A sheet of MnS2 was studied in HSE, where its IP equals 6.07 eV.
Within B1WC, tin incorporated on the tellurium sublattice in zincblende MgTe (substituted fraction x = 1/27) (remark: doubtful: the run may have ended in a false, metastable or unconverged electronic or spin state) is found to have a calculated maximum gap around the Fermi energy of 1.013 eV. As measured, undoped MgTe (F-43m) has a band gap of 3.6 eV.
the NbHf4C2N3 (110) surface (I4mm) (6.8 Å thick) was studied in r²SCAN, where its work function equals 2.49 eV.
Molybdenum incorporated on the antimony sublattice in ZrSbSe (C2/m) (substituted fraction x = 1/10) was studied in GGA-PBEsol, where its substitution energy equals 3.04 eV.
Within r²SCAN, Zr3TiMo2N6 (P-1) is found to have a cell length a of 3.053 Å, a lattice parameter b of 5.639 Å and a c-axis lattice parameter of 8.022 Å.
A freestanding sheet of V2SnPtSe8 (C2/m) (2L) was studied in HSE06+D3(BJ), where its calculated E_gap equals 0.00 eV.
Sn4Pd7NiHf4 (P-43m) was studied in BEEF-vdW, where its electronic DOS in a window of about ±0.4 eV centered on the Fermi energy equals 0.430 states/eV per atom.
Within PBEsol+DMFT, manganese incorporated on the copper sublattice (next to 4 Ag and 8 Al) in Al12Cu3Ag (Fmmm) (substituted fraction x = 1/6) is found to have a maximum PM-phase persistent d-shell moment of 2.826 μB and a largest unscreened (instantaneous) d-shell local moment of 3.122 μB.